First-principles data

crystal; symmetry; system; expt.; functional; remark; result
Na2Ti2As2O; I4/mmm, #139; -; -; PBE+D3; -; mean atomic volume 17.3 A^3/atom
Fe3Al2Si4; Cmcm, #63; -; volume 12.81 Å³/atom (293 K, diffraction); HSEsol; -; mean atomic volume 11.8 A^3/atom
CdCl2-type MnCl2; -; -; -; AM05; it relaxed far from the starting structure; μ_spin(Mn) 4.32 μB
wurtzite AgI; -; -; shear modulus 4.4 GPa (β), Young's modulus 12 GPa (β), Poisson's ratio 0.4 (β), C11 29.3 GPa (β, single crystal, 298 K, constant electric field), C12 21.3 GPa (wurtzite, 298 K), C13 19.6 GPa (β, single crystal, 298 K, constant electric field); PBE; -; "G_iso 6.12 GPa; aggregate Young's modulus 17.0 GPa; isotropic Poisson's ratio 0.391; elastic tensor component C11 34.5 GPa; elastic tensor component C12 22.9 GPa; elastic tensor component C13 19.9 GPa"
WB4; P63/mmc, #194; -; WB4 (hexagonal hP10, P63/mmc): bulk modulus 262.5 GPa (single crystal, 295 K, single-crystal X-ray diffraction under pressure to 54 GPa); PBEsol; -; B0 308 GPa
Sr2Bi2O5; Pnma, #62; on the r2SCAN structure; -; HSE06; -; theoretical smallest direct band-gap energy Eg,dir 3.27 eV
rock-salt KCl; Fm-3m, #225; -; C44 6.28 GPa (single crystal); B3LYP; -; "elastic tensor component C33 36.8 GPa; elastic tensor component C44 7.0 GPa; elastic tensor component C66 7.0 GPa"
BaLa2In2Se7; Pbam; -; -; r2SCAN+D3; -; "lattice parameter a 12.134 angstrom; lattice constant b 12.959 angstrom; length of lattice vector c 4.203 angstrom"
Ca2Fe2O5; Pnma, #62; -; -; r2SCAN0; -; theoretical electronic band gap 4.73 eV
β-tungsten oxide (W10O29); -; -; -; PBE0; -; net magnetic moment μ 0.00 μB per atom
Be4B; P4/nmm, #129; -; shear modulus 135 GPa (ceramic, contains BeO and BeB2 impurities, some porosity), Poisson's ratio 0.094 (ceramic, 1.5% voids); r2SCAN0; -; "G_iso 161 GPa; aggregate Young's modulus 351 GPa; isotropic Poisson's ratio 0.0887; elastic tensor component C11 397 GPa; elastic tensor component C12 -14.3 GPa; elastic tensor component C13 51.1 GPa"
pyrochlore Yb2Ti2O7; -; -; a = 10.091 Å (diffraction); r2SCANh; -; lattice parameter a 9.990 angstrom